Simulation summary

LDA run on Ga4Al3As7 in Cm, +2.4% biaxial strain in the (100) plane, other dimensions held finished: electron band mass = 0.05 mₑ
PBEsol run on HfZrSe4, two-dimensional (2D) nanosheet, +3% biaxial strain in its plane finished: electron affinity χ = 5.09 eV
PBE+D3(BJ) run on 2H-WSe2 in P63/mmc finished: ε(0) = 13.3; vs expt.: static permittivity = 9 (along c)
r2SCAN run on In2GaAlP4 in Cm finished: harmonic average of the effective mass of holes over crystal directions = 0.241 mₑ
PBEsol run on Pt2AgIn in P4/mmm finished: formation enthalpy = -0.32 eV atom⁻¹
HSE06 run on Cr2SbTe in P-6m2, +2.4% biaxial strain in the (0001) plane, other dimensions held finished: calculated VBM–CBM gap = 0.00 eV
PBEsol run on Pb3ZrSn2O9 in Cm finished: frequency of the lowest Γ-point optical mode (negative values denote imaginary frequencies) = -27.18 1/cm
rev-vdW-DF2 run on Sn2Ge2Se3Te in Pm, +0.8% uniaxial strain along [010] finished: lattice parameter along the a axis = 4.613 Å, cell length b = 4.119 Å, c lattice constant = 11.36 Å, crystal density = 5.750 g/cm³, mean NN distance = 2.709 Å, minimum first-shell distance around Sn = 2.793 Å
PET-OMAD-S (machine-learned potential) run on Cd4Ca4As3PCl4 in P-6m2, +1% biaxial strain in the (0001) plane, other dimensions held finished: strain energy = 2.184 meV/atom, average in-plane stress (tensile positive) = 1.211 GPa
r2SCAN run on CsTlCl3 in Fm-3m finished: volume per atom = 34.8 Å³/atom
PBE+U run on Ba2VRuO6 in Fmmm finished: net magnetic moment μ = 0.00 μB per atom
rev-vdW-DF2 run on CoCl2 in C2/m, on the lattice of MnCl2 finished: largest single-site spin moment (m_max) = 2.464 μB; vs expt.: unstrained CoCl2 (rhombohedral, R-3m): ordered moment = 3.1 μB (for Co, neutron diffraction)
PBEsol run on InGaSe2, two-dimensional (2D) nanosheet finished: electron band mass = 0.15 mₑ
SevenNet-0 (machine-learned potential) run on SnGeSi2O8 in P2/m finished: G_Hill = 134.7 GPa, Hill-averaged Young's modulus = 341.5 GPa, ν (Hill average) = 0.268, isotropic aggregate V_P = 8.839 km s⁻¹, transverse sound velocity v_t of the polycrystalline aggregate = 4.975 km s⁻¹, Debye temperature Θ_D from the average sound velocity = 776.7 K
Stillinger-Weber (force field) run on HgZnS2 in P3m1 finished: G_Hill = 27.99 GPa, Hill-averaged Young's modulus = 75.69 GPa, elastic tensor component C11 = 129.2 GPa, elastic tensor component C12 = 66.70 GPa, elastic tensor component C13 = 62.15 GPa, elastic tensor component C33 = 127.1 GPa
MACE-MPA-0 (machine-learned potential) run on InSc3O6 in Cm finished: G_Hill = 51.78 GPa, Hill-averaged Young's modulus = 138.6 GPa, ν (Hill average) = 0.339, isotropic aggregate V_P = 6.849 km s⁻¹, transverse sound velocity v_t of the polycrystalline aggregate = 3.383 km s⁻¹, Debye temperature Θ_D from the average sound velocity = 484.8 K
HSE06 run on Sc2BiSbSe4Te2, two-dimensional (2D) nanosheet, +2% biaxial strain in its plane (remark: doubtful) finished: IP = 5.02 eV
rSCAN run on Ge3Sn in P-4m2, +2% biaxial strain in the (100) plane finished: volume per atom = 26.7 Å³/atom
HSE06@PBE run on BaCaZr2O6 in Amm2 finished: calculated E_g (direct) = 5.635 eV
PBE run on Au4PbGeP4 in Amm2 finished: lattice parameter along the a axis = 11.23 Å, cell length b = 3.256 Å, c lattice constant = 11.47 Å, crystal density = 9.435 g/cm³, mean NN distance = 2.380 Å
r2SCAN run on TiTa2NbC4 in Cmmm, -0.8% biaxial strain in the (001) plane finished: density of states N(E) averaged over approximately E_F ± 0.2 eV = 0.307 states/eV per atom
rev-vdW-DF2 run on WMo3Se8 in Pmm2 finished: formation enthalpy = -0.65 eV atom⁻¹
rev-vdW-DF2 run on FeCl2 in R-3m, +1.5% biaxial strain in the (0001) plane finished: volume per atom = 20.7 Å³/atom; vs expt.: unstrained FeCl2 (R-3m): volume = 21.91 Å³/atom (diffraction)
PET-OMat-S (machine-learned potential) run on Al2AsP in R3m finished: volume per atom = 22.2 Å³/atom